Computed values

AM05 run on tetragonal Ca1 In2 Sn1 (#123), in the CaSnPb2 lattice finished: mean density of states in a window of roughly ±0.2 eV centred on EF = 0.526 states/eV per atom
GGA-PBEsol run on rhombohedral C2 Nb1 W1 (#166) finished: mean density of states in a window of roughly ±0.2 eV centred on EF = 0.411 states/eV per atom, average Fermi velocity = 7.075 10⁵ m/s
r²SCAN run on hexagonal Al3 Cu3 Ir2 (#187) finished: mean density of states in a window of roughly ±0.2 eV centred on EF = 0.389 states/eV per atom
DFT-LDA run on tetragonal Bi2 Te1 (#129), at p = 0.5 GPa finished: mean density of states in a window of roughly ±0.2 eV centred on EF = 0.592 states/eV per atom
GGA-PBE run on rhombohedral Ge1 Pb1 Se3 (#160), in the PbSiSe3 lattice finished: mean density of states in a window of roughly ±0.2 eV centred on EF = 0.304 states/eV per atom
LDA (VWN) run on RuMnCoSi (F-43m) finished: mean density of states in a window of roughly ±0.2 eV centred on EF = 0.558 states/eV per atom, average Fermi velocity = 1.790 10⁵ m/s, near-EF spin polarization = 97.27 %, largest local magnetic moment (spin contribution) = 2.820 Bohr magnetons
DFT-LDA run on orthorhombic C1 Hf2 Ta1 (#44) finished: mean density of states in a window of roughly ±0.2 eV centred on EF = 0.783 states/eV per atom, average Fermi velocity = 2.794 10⁵ m/s
GGA-PBEsol run on cubic Ag2 Ni1 Sn1 (#225), at p = 3 GPa finished: mean density of states in a window of roughly ±0.2 eV centred on EF = 0.478 states/eV per atom, average Fermi velocity = 6.814 10⁵ m/s
WC run on orthorhombic C1 Hf2 N2 Nb1 (#44) finished: mean density of states in a window of roughly ±0.2 eV centred on EF = 0.309 states/eV per atom
r²SCAN run on trigonal C1 Pt1 Si1 Sn1 (#156), at p = 12 GPa finished: mean density of states in a window of roughly ±0.2 eV centred on EF = 0.240 states/eV per atom
GGA-PBE run on NiPt (P3m1), -0.8% biaxial strain in the (11-20) plane finished: mean density of states in a window of roughly ±0.2 eV centred on EF = 1.526 states/eV per atom, near-EF spin polarization = -61.85 %, largest local magnetic moment (spin contribution) = 0.812 Bohr magnetons, E(ε) − E(0) = 2.035 meV/atom, average of the two in-plane principal stresses (tension taken as positive) = -2.929 GPa; vs experimental value: unstrained Ni0.5Pt0.5 (alloy, Fm-3m): ordered moment = 0.28 μB (for Ni, magnetic diffuse neutron scattering)
revPBE run on Ru2B3 (P63/mmc) finished: mean density of states in a window of roughly ±0.2 eV centred on EF = 0.198 states/eV per atom
GGA-PBE run on rhombohedral N5 V4 Zr1 (#166) finished: mean density of states in a window of roughly ±0.2 eV centred on EF = 0.705 states/eV per atom
GGA-PBEsol run on tetragonal Ce1 Ru2 Si2 (#139), uniaxial [100] strain of -3%, laterally clamped finished: mean density of states in a window of roughly ±0.2 eV centred on EF = 1.099 states/eV per atom, largest local magnetic moment (spin contribution) = 0.001 Bohr magnetons, E(ε) − E(0) = 12.20 meV/atom, σ_uniaxial (tensile > 0) = -7.684 GPa
DFT-LDA run on orthorhombic Fe1 Pd3 (#47), in the FeCo3 lattice finished: mean density of states in a window of roughly ±0.2 eV centred on EF = 1.020 states/eV per atom, average Fermi velocity = 3.694 10⁵ m/s, near-EF spin polarization = 24.15 %, largest local magnetic moment (spin contribution) = 2.210 Bohr magnetons; vs experimental value: unstrained Fe1 Pd3 (Cu3Au type, Pm-3m): ordered moment = 2.86 μB (for Fe)
PBE+D3 run on InSn (P63/mmc) (remark: doubtful) finished: mean density of states in a window of roughly ±0.2 eV centred on EF = 0.549 states/eV per atom, average Fermi velocity = 10.82 10⁵ m/s